DFT results

We ran MACE-MPA-0 (machine-learned potential) on epsilon-iron monosilicide and found that its modulus of rigidity (Hill average) is 127.0 GPa, its E_Hill is 310.2 GPa, its elastic tensor component C11 is 360.4 GPa, its elastic tensor component C12 is 98.19 GPa, its elastic tensor component C44 is 124.3 GPa and its Poisson's ratio (Voigt–Reuss–Hill average) is 0.221. Experiment gives FeSi (P213) a shear modulus of 116.5 GPa (ultrasonic interferometry with synchrotron X-rays), a Young's modulus of 312 GPa (polycrystal, 273 K, flexural resonance), a C11 of 316.7 GPa (single crystal, 300 K), a C12 of 105.8 GPa (single crystal, 6.5 K, ultrasonic pulse-echo) and a C44 of 125.2 GPa (single crystal, 300 K).
We ran GFN1-xTB (tight binding) on hcp iridium (#194) and found that its modulus of rigidity (Hill average) is 71.24 GPa, its E_Hill is 192.0 GPa and its energy relative to fcc is 65.96 meV/atom. Experiment gives Ir (Fm-3m) a shear modulus of 214 GPa. Experiment gives Ir (fcc, Fm-3m) a Young's modulus of 520 GPa.
When TaNbRu2 (P4/mmm) is calculated with PET-OMat-S (machine-learned potential), the modulus of rigidity (Hill average) is 74.95 GPa, the E_Hill is 202.4 GPa, the elastic tensor component C11 is 355.3 GPa, the elastic tensor component C12 is 148.7 GPa, the elastic tensor component C13 is 177.3 GPa and the elastic tensor component C33 is 310.7 GPa.
We ran PET-MAD-S 1.6 (machine-learned potential) on SnAuLi2 (#216) and found that its modulus of rigidity (Hill average) is 29.97 GPa, its E_Hill is 77.44 GPa, its elastic tensor component C11 is 77.95 GPa, its elastic tensor component C12 is 54.17 GPa, its elastic tensor component C44 is 54.61 GPa and its Poisson's ratio (Voigt–Reuss–Hill average) is 0.292.
When GaAg2Tb (#225) is calculated with PET-OMat-S (machine-learned potential), the modulus of rigidity (Hill average) is 12.42 GPa, the E_Hill is 35.31 GPa, the elastic tensor component C11 is 81.02 GPa, the elastic tensor component C12 is 72.30 GPa, the elastic tensor component C44 is 24.18 GPa and the Poisson's ratio (Voigt–Reuss–Hill average) is 0.422.
We ran RPBE+D3 on gallium monoarsenide (GaAs) and found that its modulus of rigidity (Hill average) is 40.55 GPa, its E_Hill is 101.0 GPa, its elastic tensor component C11 is 102.7 GPa, its elastic tensor component C12 is 47.80 GPa and its elastic tensor component C44 is 52.66 GPa. Experimentally, it has a shear modulus of 48.7 GPa, a Young's modulus of 120 GPa (zincblende), a C11 of 118.8 GPa (single crystal, 298 K, adiabatic), a C12 of 53.8 GPa (cubic, single crystal) and a C44 of 59.4 GPa (zinc blende, 300 K).
When InScY6N8 (#12) is calculated with PET-OMat-S (machine-learned potential), the modulus of rigidity (Hill average) is 105.8 GPa and the E_Hill is 259.0 GPa.
When CoMoWB2 (#65) is calculated with SevenNet-l3i5 (machine-learned potential), the modulus of rigidity (Hill average) is 110.2 GPa and the E_Hill is 298.0 GPa.
We ran r²SCAN on BC8 elemental silicon (remark: doubtful) and found that its modulus of rigidity (Hill average) is 76.54 GPa, its E_Hill is 180.0 GPa, its Poisson's ratio (Voigt–Reuss–Hill average) is 0.176, its theoretical Vickers hardness (Hv, empirical model) is 11.56 GPa, its polycrystalline P-wave velocity is 8.756 km s⁻¹ and its vt (polycrystal) is 5.490 km s⁻¹. As measured, Si (Fd-3m) has a shear modulus of 64 GPa (300 K), a Young's modulus of 165 GPa, a longitudinal speed of sound of 9 km/s (anisotropic) and a transverse speed of sound of 5.33 km/s. As measured, Si (diamond cubic, Fd-3m) has a Poisson's ratio of 0.28 (300 K, (100) orientation). As measured, Si (diamond, Fd-3m) has a Knoop hardness of 1150 kgf/mm², or 11.28 GPa (300 K).
We ran CHGNet 0.3.0 (machine-learned potential) on L12 Ag3Mg and found that its modulus of rigidity (Hill average) is 13.66 GPa, its E_Hill is 37.96 GPa, its elastic tensor component C11 is 67.39 GPa, its elastic tensor component C12 is 52.36 GPa, its elastic tensor component C44 is 20.36 GPa and its Poisson's ratio (Voigt–Reuss–Hill average) is 0.390.
When dirubidium molybdate (Rb2MoO4) (#227) is calculated with PET-OMAD-S (machine-learned potential), the modulus of rigidity (Hill average) is 18.66 GPa, the E_Hill is 47.51 GPa, the elastic tensor component C11 is 71.04 GPa, the elastic tensor component C12 is 16.82 GPa, the elastic tensor component C44 is 14.47 GPa and the Poisson's ratio (Voigt–Reuss–Hill average) is 0.273.
We ran Stillinger-Weber (force field) on Hg6S5Se (#115) and found that its modulus of rigidity (Hill average) is 23.14 GPa, its E_Hill is 62.08 GPa, its elastic tensor component C11 is 99.19 GPa, its elastic tensor component C12 is 43.04 GPa, its elastic tensor component C13 is 53.68 GPa and its elastic tensor component C33 is 88.23 GPa.
When titanium(IV) oxide (TiO2) (#180) is calculated with GGA-PBEsol, the modulus of rigidity (Hill average) is 13.22 GPa, the E_Hill is 37.57 GPa, the elastic tensor component C11 is 101.5 GPa, the elastic tensor component C12 is 62.07 GPa and the elastic tensor component C13 is 71.18 GPa. In experiments on TiO2 (rutile, P42/mnm), the shear modulus is 112.04 GPa (single crystal, 298 K, Hill average from single-crystal constants, ultrasonic pulse) and the Young's modulus is 290 GPa.
When Cd5S2Se2Te (#160) is calculated with PET-OMat-S (machine-learned potential), the modulus of rigidity (Hill average) is 15.35 GPa, the E_Hill is 41.31 GPa, the elastic tensor component C11 is 65.44 GPa, the elastic tensor component C12 is 36.13 GPa, the elastic tensor component C13 is 30.67 GPa and the elastic tensor component C33 is 76.51 GPa.
When GaSc3Si (#221) is calculated with rev-vdW-DF2, the modulus of rigidity (Hill average) is 38.64 GPa, the E_Hill is 95.33 GPa, the elastic tensor component C11 is 171.4 GPa, the elastic tensor component C12 is 3.76 GPa, the elastic tensor component C44 is 21.64 GPa and the Poisson's ratio (Voigt–Reuss–Hill average) is 0.234.
We ran r²SCAN on rock-salt SnTe (Fm-3m) and found that its modulus of rigidity (Hill average) is 30.47 GPa, its E_Hill is 74.37 GPa, its elastic tensor component C11 is 127.5 GPa, its elastic tensor component C12 is 2.79 GPa, its elastic tensor component C44 is 18.02 GPa and its Poisson's ratio (Voigt–Reuss–Hill average) is 0.221. Experiment gives it a shear modulus of 20.8 GPa (isotropic average of measured elastic constants), a Young's modulus of 51.2 GPa (ultrasonic pulse echo), a C11 of 109.3 GPa (298 K), a C12 of 2.1 GPa (298 K), a C44 of 9.7 GPa (rock salt, 293 K) and a Poisson's ratio of 0.267 (isotropic average of measured elastic constants).
When Ni2CoIrSi8 (#99) is calculated with PET-OMat-S (machine-learned potential), the modulus of rigidity (Hill average) is 45.52 GPa, the E_Hill is 124.3 GPa, the elastic tensor component C11 is 219.0 GPa, the elastic tensor component C12 is 99.05 GPa, the elastic tensor component C13 is 137.3 GPa and the elastic tensor component C33 is 206.2 GPa.
We ran SevenNet-0 (machine-learned potential) on V3Ga3As8 (#174) and found that its modulus of rigidity (Hill average) is 9.65 GPa, its E_Hill is 24.78 GPa, its elastic tensor component C11 is 35.20 GPa, its elastic tensor component C12 is 17.53 GPa, its elastic tensor component C13 is 11.57 GPa and its elastic tensor component C33 is 25.12 GPa.
When wolfram (W) is calculated with GFN1-xTB (tight binding), the modulus of rigidity (Hill average) is 140.7 GPa, the E_Hill is 362.1 GPa, the elastic tensor component C11 is 424.4 GPa, the elastic tensor component C12 is 212.3 GPa and the elastic tensor component C44 is 170.1 GPa. Experiment gives it a shear modulus of 160 GPa (298 K, annealed), a Young's modulus of 407 GPa (bcc, 293 K), a C11 of 500 GPa (single crystal, 298 K), a C12 of 198 GPa (bcc, single crystal, 298 K) and a C44 of 161 GPa (single crystal, 293 K).
When Al3As3N8 (#6) is calculated with SevenNet-l3i5 (machine-learned potential), the modulus of rigidity (Hill average) is 72.04 GPa, the E_Hill is 187.2 GPa, the Poisson's ratio (Voigt–Reuss–Hill average) is 0.299, the polycrystalline P-wave velocity is 7.827 km s⁻¹, the vt (polycrystal) is 4.187 km s⁻¹ and the Debye temperature derived from elastic moduli is 607.2 K.
We ran SevenNet-0 (machine-learned potential) on NiCo2Fe2 (#160) and found that its modulus of rigidity (Hill average) is 52.54 GPa, its E_Hill is 135.0 GPa, its elastic tensor component C11 is 173.3 GPa, its elastic tensor component C12 is 47.60 GPa, its elastic tensor component C13 is 47.96 GPa and its elastic tensor component C33 is 348.3 GPa.
We ran GGA-PBEsol on RuWSi (#216) and found that its modulus of rigidity (Hill average) is 85.65 GPa, its E_Hill is 230.0 GPa, its elastic tensor component C11 is 324.5 GPa, its elastic tensor component C12 is 203.0 GPa, its elastic tensor component C44 is 107.8 GPa and its Poisson's ratio (Voigt–Reuss–Hill average) is 0.343.
We ran SevenNet-l3i5 (machine-learned potential) on rock-salt zirconium monoarsenide and found that its modulus of rigidity (Hill average) is 44.84 GPa, its E_Hill is 119.9 GPa, its elastic tensor component C11 is 255.9 GPa, its elastic tensor component C12 is 55.85 GPa and its elastic tensor component C44 is 24.42 GPa.
We ran PET-OMat-S (machine-learned potential) on HCrSe2 (#63) and found that its modulus of rigidity (Hill average) is 21.47 GPa, its E_Hill is 56.85 GPa, its Poisson's ratio (Voigt–Reuss–Hill average) is 0.324, its polycrystalline P-wave velocity is 4.223 km s⁻¹, its vt (polycrystal) is 2.156 km s⁻¹ and its Debye temperature derived from elastic moduli is 269.7 K.
We ran MACE-MPA-0 (machine-learned potential) on Mn3Fe3Ga2C2 (P-4m2) and found that its modulus of rigidity (Hill average) is 88.97 GPa, its E_Hill is 223.4 GPa, its elastic tensor component C11 is 310.5 GPa, its elastic tensor component C12 is 71.72 GPa, its elastic tensor component C13 is 75.39 GPa and its elastic tensor component C33 is 304.1 GPa.
We ran GGA-PBEsol on BiCsO3 (#221) (cell parameters taken from RbBiO3) and found that its modulus of rigidity (Hill average) is 76.25 GPa, its E_Hill is 187.9 GPa, its elastic tensor component C11 is 244.9 GPa, its elastic tensor component C12 is 52.93 GPa, its elastic tensor component C44 is 65.33 GPa and its Poisson's ratio (Voigt–Reuss–Hill average) is 0.232.
We ran MACE-MPA-0 (machine-learned potential) on PtTa4C4Sn (#156) and found that its modulus of rigidity (Hill average) is 10.94 GPa, its E_Hill is 31.88 GPa, its elastic tensor component C11 is 157.4 GPa, its elastic tensor component C12 is 131.6 GPa, its elastic tensor component C13 is 90.64 GPa and its elastic tensor component C33 is 173.8 GPa.
When PbCdLi2 (#225) is calculated with PET-OMat-S (machine-learned potential), the modulus of rigidity (Hill average) is 12.64 GPa, the E_Hill is 33.48 GPa, the elastic tensor component C11 is 36.70 GPa, the elastic tensor component C12 is 29.36 GPa, the elastic tensor component C44 is 26.97 GPa and the Poisson's ratio (Voigt–Reuss–Hill average) is 0.325.
We ran GGA-PBE on hexagonal gadolinium sesquioxide and found that its modulus of rigidity (Hill average) is 40.09 GPa, its E_Hill is 109.3 GPa, its elastic tensor component C11 is 225.4 GPa, its elastic tensor component C12 is 132.2 GPa, its elastic tensor component C13 is 89.65 GPa and its elastic tensor component C33 is 160.1 GPa. In the lab, Gd2O3 (monoclinic, C2/m) shows a shear modulus of 58 GPa (polycrystal, 293 K, zero porosity, read from graph). In the lab, Gd2O3 (phase not stated) shows a Young's modulus of 124 GPa (ceramic, containing about 2% Tb, sintered at 1500 C).
We ran PET-MAD-S 1.6 (machine-learned potential) on ordered Si0.5Ge0.5 (#194) and found that its modulus of rigidity (Hill average) is 32.68 GPa, its E_Hill is 86.79 GPa and its ΔE relative to P-3m1 is 470.4 meV/atom.
When K2BaS2 (#164) is calculated with GGA-PBEsol, the modulus of rigidity (Hill average) is 13.77 GPa, the E_Hill is 35.49 GPa, the elastic tensor component C11 is 49.06 GPa, the elastic tensor component C12 is 20.88 GPa and the elastic tensor component C13 is 20.68 GPa.
When GaPt2La2As (#44) is calculated with SevenNet-0 (machine-learned potential), the modulus of rigidity (Hill average) is 16.28 GPa and the E_Hill is 46.17 GPa.